Compound & Symmetry & Case & Theory & Remark & Result & measured \\
\hline
MgGeF6 & Fm-3m & - & SOGGA & - & static permittivity 4.7 & - \\
Pd3Ca2Si & R-3m & - & DFT-r2SCAN & without LO-TO splitting & top optical phonon 271 cm⁻¹ & - \\
Ti4GePN2 & P-6m2 & - & DFT-r2SCAN & - & density of states within about 0.2 eV of the Fermi level 0.423 states/eV per atom & - \\
Ba2NiHg & R3m & on the lattice of Ba2NiZn & DFT-PBEsol & without LO-TO splitting & top optical phonon 208 cm⁻¹ & - \\
Zr2Hf4Mg3 & P-1 & under 1 GPa pressure & HISS & - & density of states within about 0.2 eV of the Fermi level 0.379 states/eV per atom & - \\
ordered In0.25Al0.75P0.75Sb0.25 & P3m1 & - & DFT-HSE06 & - & lowest optical phonon at the zone centre (negative if imaginary) 51.44 cm⁻¹ & - \\
Ga2Fe2YC & P4/mmm & - & DFT (LDA) & without LO-TO splitting & top optical phonon 579 cm⁻¹ & - \\
TiSiO4 & I-4 & +3% biaxial strain in the (001) plane, other dimensions held & DFT-r2SCAN & - & calculated smallest direct gap 4.332 eV & - \\
MgHfAu2 & Fm-3m & - & DFT-PBEsol & - & lowest optical phonon at the zone centre (negative if imaginary) 71.05 cm⁻¹ & - \\
TaPd2 & Immm & - & DFT-HSE06 & doubtful: it includes the strain energy of another functional's geometry & energy of formation -0.58 eV per atom & - \\
WC-type zirconium monotelluride & - & - & DFT-HSE06 & - & calculated band gap 0.00 eV & - \\
In3MgBa2 & Cm & - & PBEsol+D3(BJ) & doubtful: it includes the strain energy of another functional's geometry & energy of formation -0.44 eV per atom & - \\
Li2CdI4 & I-42m & - & DFT-PBEsol & - & lowest optical phonon at the zone centre (negative if imaginary) 36.51 cm⁻¹; mean electronic relative permittivity 3.838; long-wavelength refractive index (mean over directions) 1.959; birefringence (extraordinary less ordinary index) 0.006 & - \\
Ga2ScYN4 & P4/mmm & same cell size and shape as YScIn2N4 & PET-OMat-S (machine-learned potential) & without LO-TO splitting & top optical phonon 482 cm⁻¹ & - \\
LN-type zinc metatitanate & - & -1.5% strain applied along the [0001] axis & r2SCAN+D3(BJ)-ATM & - & volume 10.1 Å³ per atom & - \\
carborundum & P4_2/mnm & - & GAM & without LO-TO splitting & top optical phonon 910 cm⁻¹ & SiC (3C (zinc blende), F-43m): highest zone-centre phonon 797.5 cm⁻¹ (292 K, FTIR reflectance) \\
Al8PtPd3 & Pm-3m & - & DFT-PBEsol & doubtful & density of states within about 0.4 eV of the Fermi level 0.339 states/eV per atom & - \\
BaO4Br2 & Ccce & - & MACE-MPA-0+D3(BJ) (machine-learned potential) & without LO-TO splitting & top optical phonon 718 cm⁻¹ & - \\
ordered RbCuSe0.5Te0.5 & P-6m2 & - & OFR2 & doubtful: the gap is so narrow that the bands may be crossed or inverted & calculated band gap 0.02 eV & - \\
TaSrN2 & R-3m & same cell size and shape as CaTaN2 & SG4 & - & density of states within about 0.2 eV of the Fermi level 0.317 states/eV per atom; mean Fermi velocity 6.139 10⁵ m/s; Drude plasma energy (mean over directions) 5.587 eV; Drude plasma energy (in the basal plane) 5.824 eV; Drude plasma energy (along c) 5.080 eV; resistivity times mean free path, ρλ (mean over directions) 10.92 10⁻¹⁶ Ω m² & - \\
Y2RhAgAl4 & Amm2 & - & PET-OMAD-S (machine-learned potential) & - & volume 18.7 Å³ per atom & - \\
ordered In0.8Al0.2As & I-4m2 & - & LAK & - & hole mass (harmonic mean over directions) 0.147 m_e & - \\
ordered Cd0.5Zn0.5S & P3m1 & (0001) biaxial strain, ε = -1% & DD-PBE0 & - & calculated smallest direct gap 2.491 eV & - \\
PbO & Imm2 & - & DFT-HSE06 & - & calculated band gap 2.00 eV & PbO (litharge (α, tetragonal), P4/nmm): band gap 1.9 eV \\
magnesium dicarbide & P4_2/mnm & (001) biaxial strain, ε = +1% & DFT-r2SCAN & - & lattice constant a 3.976 Å; lattice constant c 4.901 Å; density 2.072 g/cm³; mean distance to the nearest neighbour 1.561 Å; shortest distance from C to its first shell of neighbours 1.247 Å; longest distance from C to its first shell of neighbours 1.247 Å & unstrained MgC2 (P42/mnm): a = 3.934, c = 5.021 Å (powder, diffraction); unstrained MgC2 (tetragonal, P42/mnm): density 2.1 g/cm³ \\
HgGeS & P3m1 & (0001) biaxial strain, ε = -1.2% & DFT (LDA) & doubtful: it relaxed to a cell whose proportions differ from the given one's by over 8% & volume 22.0 Å³ per atom & - \\
GaPtNb6 & Pm-3 & same cell size and shape as Mo6PtGa & HISS+SOC & - & density of states within about 0.2 eV of the Fermi level 0.887 states/eV per atom & - \\
Al2Os2NdB & P4/mmm & - & DFT (LDA) & - & density of states within about 0.2 eV of the Fermi level 2.431 states/eV per atom; spin polarisation near the Fermi level 85.76 %; largest spin moment on one atom 3.196 μB & - \\
GaMo4Ge & P4/mmm & - & DFT-PBEsol & - & volume 14.9 Å³ per atom & - \\
HfSnO3 & R3m & - & DFT (LDA) & without LO-TO splitting & top optical phonon 612 cm⁻¹ & - \\
Ga4PAsSb2 & P-4m2 & - & DFT-r2SCAN & - & volume 25.0 Å³ per atom & - \\
ordered ZnSe0.5Te0.5 & P3m1 & under 1 GPa pressure & DFT-HSE06 & - & change in volume -1.789 % & - \\